DFT results

According to DFT-r2SCAN, orthorhombic GeSi$_{3}$O$_{8}$ [Immm, no. 71] ((010) biaxial strain, ε = +1.5%) has a lowest zone-center optical phonon frequency (negative if imaginary) of 223.2 cm^-1. At the rev-vdW-DF2 level, Ge2SSe [P4/mmm] shows a Debye temperature (elastic) of 367.1 K. According to DFT-PBE, tetragonal Li$_{2}$CdSiS$_{4}$ [I$\bar{4}$, no. 82] has a bulk modulus of 40 GPa. At the PW91 level, Nb2C [P-3m1] shows a theoretical VBM–CBM gap of 0.00 eV. In the lab, NbC0.5 (alloy, orthorhombic) shows a band gap of 0 eV (a metal, no gap). At the rVV10 level, rhombohedral graphite (C) [R-3m] (started as C2/m) shows a bulk modulus of 156 GPa. Experiment gives C (diamond, Fd-3m) a bulk modulus of 442 GPa. According to DFT-PBEsol, GeSi5C5Sn [Cm] has a cell volume per atom of 12.6 Å³/atom. According to rVV10, trigonal VMoCl$_{6}$ [P$\bar{3}$1m, no. 162] ((10$\bar{1}$0) biaxial strain, ε = -2%) has a magnetic moment per atom of 0.45 μB/atom. According to PBE+D3(BJ), rhombohedral BiSb$_{3}$SeTe$_{5}$ [R3m, no. 160] ((0001) biaxial strain, ε = -2%) has a unit-cell parameter a of 4.173 Å, a cell parameter along the c axis of 60.63 Å, a calculated density of 7.036 g/cm³, an average nearest-neighbor distance ⟨d$_{NN}$⟩ of 3.007 Å, a minimum distance from Te to its nearest neighbors of 2.980 Å and a d$_{max}$ from Te to its first coordination shell of 3.214 Å. At the CHGNet 0.3.0 (machine-learned potential) level, pre-perovskite PbTiO$_{3}$ [I4/m, no. 87] shows a cell volume per atom of 15.4 Å³/atom. In experiments on it, the volume is 14.65 Å³/atom (293 K, diffraction). At the DFT-r2SCAN level, monoclinic TiVO$_{4}$ [P2$_{1}$/m, no. 11] (remark: doubtful: it includes the strain energy of another functional's geometry) shows a formation enthalpy of -2.95 eV per atom. According to DFT-PBEsol, rhombohedral RuCo$_{2}$Ni$_{2}$Si$_{10}$ [R3m, no. 160] (at 4.5 GPa) has a density of states within about 0.4 eV of the Fermi energy of 0.273 states/eV per atom. According to r2SCAN+rVV10, trigonal Ti$_{4}$V$_{2}$CN [P$\bar{3}$m1, no. 164] has a density of states within about 0.2 eV of the Fermi energy of 1.048 states/eV per atom. According to PBE+U, rhombohedral Gd$_{2}$Ir$_{15}$Au$_{2}$ [R$\bar{3}$m, no. 166] has a formation enthalpy of -0.07 eV per atom. At the PBE0 level, trigonal GeIn$_{3}$SbSe$_{7}$ [P3m1, no. 156] ((0001) biaxial strain, ε = -2.25%) shows a theoretical VBM–CBM gap of 1.06 eV. According to PET-OMat-S (machine-learned potential), trigonal Fe$_{2}$PdCu [P3m1, no. 156] has a formation enthalpy of 0.09 eV per atom. According to DFT-PBE, tetragonal Cr$_{3}$Fe$_{3}$Ga$_{2}$C$_{2}$ [P$\bar{4}$m2, no. 115] has a magnetic moment per atom of 0.74 μB/atom.